DFT results

compound & symmetry & system & functional & remark & result & measured \\
\hline
TiHf$_3$O$_8$ & C2/m & - & PET-OMat-S (machine-learned potential) & - & lowest optical-branch frequency at the BZ center (negative for an imaginary mode) 62.47 cm^-1 & - \\
CdMgRbCsP$_2$ & Pmm2 & - & rev-vdW-DF2 & doubtful: it includes the strain energy of another functional's geometry & mixing enthalpy with respect to P4mm CsRbMg$_2$P$_2$ and P4mm CsRbCd$_2$P$_2$ -6.690 meV/atom & - \\
Zn$_3$Cd$_2$Te$_5$ & I$\bar{4}$m2 & - & r2SCAN+D3(BJ) & - & directional harmonic mean hole mass ⟨1/m$_h$*⟩⁻¹ 0.230 m_0 & - \\
delafossite CuYO$_2$ & R$\bar{3}$m & - & PBEsol & - & static dielectric constant ε$_0$ 10.9 & - \\
NbLi$_3$O$_4$ & I4/mmm & +1.5% biaxial strain in the (110) plane & LDA & - & strain energy per atom 2.473 meV/atom; average in-plane stress (tensile positive) 3.754 GPa & - \\
Ga$_2$AlMo$_3$Sb$_3$ & Fmm2 & -2.4% biaxial strain in the (100) plane & HISS & - & volume 16.0 Å³/atom & - \\
NiLaSb & F$\bar{4}$3m & on the lattice of LuNiSb & HSE06 & - & calculated min. direct gap 1.147 eV; highest spin magnetic moment among all atomic sites 0.000 μ_B & - \\
Cr$_8$NbTa$_3$ & P$\bar{4}$m2 & - & HSE06 & - & calculated VBM–CBM gap 0.00 eV & - \\
ScRu2GeP & I4mm & - & TPSS & - & enthalpy of formation -0.76 eV per atom & - \\
ZrHfSi$_2$O$_8$ & I$\bar{4}$m2 & - & HSE06+BSE & - & exciton binding energy (lowest direct state) 0.975 eV; energy of the lowest optically active exciton 5.934 eV; real part of the complex refractive index at 589 nm with excitonic effects 2.048 & - \\
monoclinic As$_2$Se$_3$ & - & -2% uniaxial strain along [001] & r2SCAN+D3(BJ) & - & longest As–neighbour distance in the first coordination sphere 2.439 angstrom; mean ε$_{trans}$ 0.864 % & - \\
RhSr$_2$ & Fm$\bar{3}$m & - & optPBE-vdW & - & enthalpy of formation -0.20 eV per atom & - \\
Au$_5$Pt & Cmmm & - & HISS & - & volume 17.1 Å³/atom & - \\
In$_2$ZnMgF$_6$ & Fm$\bar{3}$m & - & r2SCAN & without LO-TO splitting & ω$_{max}$(Γ) 464 cm^-1 & - \\
NiPtIrTa & I$\bar{4}$m2 & - & PBEsol & - & lowest optical-branch frequency at the BZ center (negative for an imaginary mode) 119.6 cm^-1 & - \\
BaPbF6 & R-3 & - & SevenNet-l3i5 (machine-learned potential) & - & volume 16.4 Å³/atom & BaPbF6 (R-3m): volume = 15.08 Å³/atom (diffraction) \\